crystal, symmetry, system, functional, remark, highest phonon wavenumber at q = 0 (without LO–TO splitting) [cm-1], experiment
hexagonal VRuNi intermetallic, "P6̄m2, No. 187", -, PET-OMat-S (machine-learned potential), without LO-TO splitting, 283, -
4H-germanium, -, -2.4% axial strain along [112̄0] at fixed cross-section, Tersoff (force field), without LO-TO splitting, 347, "unstrained Ge (diamond, Fd-3m): highest zone-centre phonon = 300.6 cm⁻¹ (Raman)"
trigonal ordered Mg₀.₁₂₅Hg₀.₈₇₅S₀.₁₂₅Se₀.₈₇₅, "P3m1, No. 156", -, PET-MAD-S 1.6+D3(BJ) (machine-learned potential), without LO-TO splitting, 302, -
hexagonal SrIn₅ intermetallic, "P6/mmm, No. 191", -, DFT-HSE06, without LO-TO splitting, 128, -
trigonal Pd₂AuAgSn intermetallic, "P3m1, No. 156", -, MACE-MPA-0 (machine-learned potential), without LO-TO splitting, 172, -
trigonal AsSbZn, "P3m1, No. 156", -, DFT-HSE06, without LO-TO splitting, 164, -
hexagonal V₄ZnSnC₂ (vanadium zinc tin carbide), "P6̄m2, No. 187", -, DFT-PBEsol, without LO-TO splitting, 712, -
tetragonal SrMg₂Sn₂ intermetallic, "I4/mmm, No. 139", +2.4% axial strain along [110] at fixed cross-section, MACE-MPA-0 (machine-learned potential), without LO-TO splitting, 218, -
delafossite CuGaO2, R-3m, "+1% biaxial strain in the (10-10) plane, other dimensions held", PET-OMat-S+D3(BJ) (machine-learned potential), without LO-TO splitting, 670, "unstrained CuGaO2 (rhombohedral delafossite, R-3m): highest zone-centre phonon = 729 cm⁻¹ (Raman spectroscopy)"
monoclinic Ba₃Ca₂As₄ (barium calcium arsenide), "C2/m, No. 12", -, PET-MAD-S 1.6 (machine-learned potential), without LO-TO splitting, 247, -
tetragonal CuRh₂Pt intermetallic, "I4̄m2, No. 119", -, SevenNet-l3i5 (machine-learned potential), without LO-TO splitting, 183, -
rhombohedral ZnSnBr₆ (zinc tin bromide), "R3̄, No. 148", -, DFT (LDA), without LO-TO splitting, 192, -